{"formula": "WMo3", "sg": "Cmmm", "xc": "DFT-LDA", "average DOS within approximately ±0.2 eV of the Fermi level [states/eV per atom]": 0.608, "average v_F [10⁵ m/s]": 7.279}
{"formula": "Li-Rh-Al compound Li2RhAl", "sg": "F-43m", "xc": "PET-MAD-S 1.6 (machine-learned potential)", "bulk modulus B_0 [GPa]": 83}
{"formula": "MoSeTe", "sg": "P-6m2", "case": "-3% biaxial strain in the (0001) plane", "xc": "GLLB-SC", "calculated E_gap [eV]": 0.48}
{"formula": "Na3BiO4 (sodium bismuth oxide)", "sg": "Cmmm", "case": "under biaxial strain of -0.8% in the (001) plane", "xc": "DFT (PBEsol)", "elastic strain energy [meV per atom]": 0.925, "mean in-plane normal stress in the tension-positive convention [GPa]": -1.122}
{"formula": "Ni4TiSi3 (nickel titanium silicide)", "sg": "R3", "xc": "MACE-MPA-0 (machine-learned potential)", "elastic tensor component C11 [GPa]": 209.5, "elastic tensor component C12 [GPa]": 141.4, "elastic tensor component C13 [GPa]": 136.3, "elastic tensor component C33 [GPa]": 204.8, "elastic tensor component C44 [GPa]": -2.99}
{"formula": "SnHfGeSiO8", "sg": "P-1", "xc": "LAK", "calculated E_gap [eV]": 3.37}
{"formula": "TaSbV2O10", "sg": "P4", "xc": "DFT (PBEsol)", "average volume per atom [Å³/atom]": 12.7}
{"formula": "gallium(III) nitride", "case": "under uniaxial strain of -2% in the [0001] direction", "xc": "DFT (PBE)", "calculated E_gap [eV]": 2.02, "observed": "unstrained GaN (P63mc): band gap 3.39 eV (bulk)"}
{"formula": "TaSbSe5", "sg": "I4mm", "xc": "DFT (PBEsol)", "average DOS within approximately ±0.2 eV of the Fermi level [states/eV per atom]": 0.431}
{"formula": "CsCl-type LiPd", "sg": "Pm-3m", "case": "under biaxial strain of +1% in the (001) plane", "xc": "DFT (r2SCAN)", "average DOS within approximately ±0.2 eV of the Fermi level [states/eV per atom]": 0.294, "average v_F [10⁵ m/s]": 8.336, "elastic strain energy [meV per atom]": 0.692, "mean in-plane normal stress in the tension-positive convention [GPa]": 0.935}
{"formula": "HfZrTa2Te8 (hafnium zirconium tantalum telluride)", "sg": "P2/m", "case": "under uniaxial strain of -2.4% in the [010] direction", "xc": "PBE+D3(BJ)", "average volume per atom [Å³/atom]": 26.3}
{"formula": "ScAlN2 (scandium aluminum nitride)", "sg": "Pna2_1", "xc": "DFT (PBE)", "ρ_calc [g/cm³]": 3.360, "mean distance to the closest neighbouring atom [Å]": 1.948, "lattice constant a [Å]": 5.785, "b-axis lattice constant [Å]": 6.787, "unit cell dimension c [Å]": 5.033, "minimum nearest-neighbour distance for Al [Å]": 1.893}
{"formula": "MgSnZn2O4", "sg": "P-42m", "xc": "PBE+D3", "calculated E_g (direct) [eV]": 0.892}
{"formula": "tripotassium antimonide", "sg": "P6_3/mmc", "case": "at a pressure of 2 GPa", "xc": "DFT (r2SCAN)", "average volume per atom [Å³/atom]": 38.3, "observed": "K3Sb (P63/mmc) at ambient pressure: volume 42.02 Å³/atom (diffraction)"}
{"formula": "Zr3Ge3N8", "sg": "R3", "xc": "DFT (PBEsol)", "lattice constant a [Å]": 9.411, "unit cell dimension c [Å]": 6.834, "ρ_calc [g/cm³]": 5.737, "mean distance to the closest neighbouring atom [Å]": 1.898}
{"formula": "NbTa2AsO10", "sg": "Amm2", "xc": "PET-MAD-S 1.6 (machine-learned potential)", "lowest zone-centre optic mode frequency (negative when imaginary) [cm⁻¹]": 51.28}
{"formula": "TaNb3C4 (tantalum niobium carbide)", "sg": "C2/m", "xc": "DFT (PBEsol)", "calculated E_gap [eV]": 0.00}
{"formula": "1T-tin(IV) sulfide", "case": "+3% shear, axes [11-20] and [1-100]", "xc": "PBE0", "calculated E_g (direct) [eV]": 3.162, "observed": "unstrained SnS2 (CdI2 type, P-3m1): smallest direct gap 2.88 eV (single crystal, forbidden direct transitions, optical absorption)"}
{"formula": "molybdenum(IV) sulfide", "case": "2D slab, uniaxial ε = +3% along the shortest lattice translation", "xc": "PW91", "elastic strain energy [meV per atom]": 9.251, "in-plane uniaxial stress (+ tensile, − compressive) [N/m]": 3.225}
{"formula": "PtMn3", "sg": "Pm-3m", "xc": "SevenNet-l3i5 (machine-learned potential)", "longitudinal acoustic velocity (polycrystalline average) [km/s]": 5.556, "polycrystalline transverse sound velocity [km/s]": 2.617, "Debye characteristic temperature from elastic data [K]": 379.1}
{"formula": "molybdic oxide", "sg": "Cmcm", "xc": "rSCAN", "remark": "doubtful: it includes the strain energy of another functional's geometry", "ΔE relative to P21/m [meV per atom]": 19.91}
{"formula": "NbPI", "sg": "P3m1", "xc": "DFT-LDA", "average DOS within approximately ±0.2 eV of the Fermi level [states/eV per atom]": 1.003, "average v_F [10⁵ m/s]": 3.005}
{"formula": "Cr3MnSi4 (chromium manganese silicide)", "sg": "R3", "xc": "LAK", "average DOS within approximately ±0.2 eV of the Fermi level [states/eV per atom]": 0.514, "spin polarization P close to the Fermi level [%]": 23.46}
{"formula": "B2 TiRu", "sg": "Pm-3m", "case": "-2.4% biaxial strain in the (001) plane", "xc": "DFT (r2SCAN)", "average DOS within approximately ±0.2 eV of the Fermi level [states/eV per atom]": 0.231, "average v_F [10⁵ m/s]": 7.592, "elastic strain energy [meV per atom]": 29.17, "mean in-plane normal stress in the tension-positive convention [GPa]": -13.16}
{"formula": "VSn2", "sg": "P6422", "case": "+1.2% uniaxial strain along [0001]", "xc": "PW91", "magnetization M [Bohr magnetons per atom]": 0.19}
{"formula": "TaV2O6", "sg": "P42nm", "xc": "PBE+U", "heat of formation [eV/atom]": -2.85}
{"formula": "Si2GeP4", "sg": "P2_1/m", "case": "under uniaxial strain of +4.5% in the [001] direction", "xc": "r2SCAN+rVV10", "calculated E_gap [eV]": 0.00}
{"formula": "La2Mn3Si2", "sg": "P21/c", "xc": "DFT (PBE)", "lattice constant a [Å]": 7.487, "b-axis lattice constant [Å]": 5.880, "unit cell dimension c [Å]": 12.89, "angle between the a and c axes of the conventional cell [degrees]": 91.30}
{"formula": "Ti2FeTe3Se", "sg": "Cm", "xc": "PET-OMat-S (machine-learned potential)", "average volume per atom [Å³/atom]": 22.4}
{"formula": "Sc3Fe2O7 (scandium iron oxide)", "sg": "Cm", "xc": "PBE+U", "largest on-site spin moment [Bohr magnetons]": 4.250}
{"formula": "MgCd3ZnTe5", "sg": "Cm", "xc": "DFT (r2SCAN)", "CBM effective mass [m_0]": 0.12}
{"formula": "Al2B4N5As", "sg": "P3m1", "case": "at a pressure of 3 GPa", "xc": "PBE+D3(BJ)", "average volume per atom [Å³/atom]": 10.0}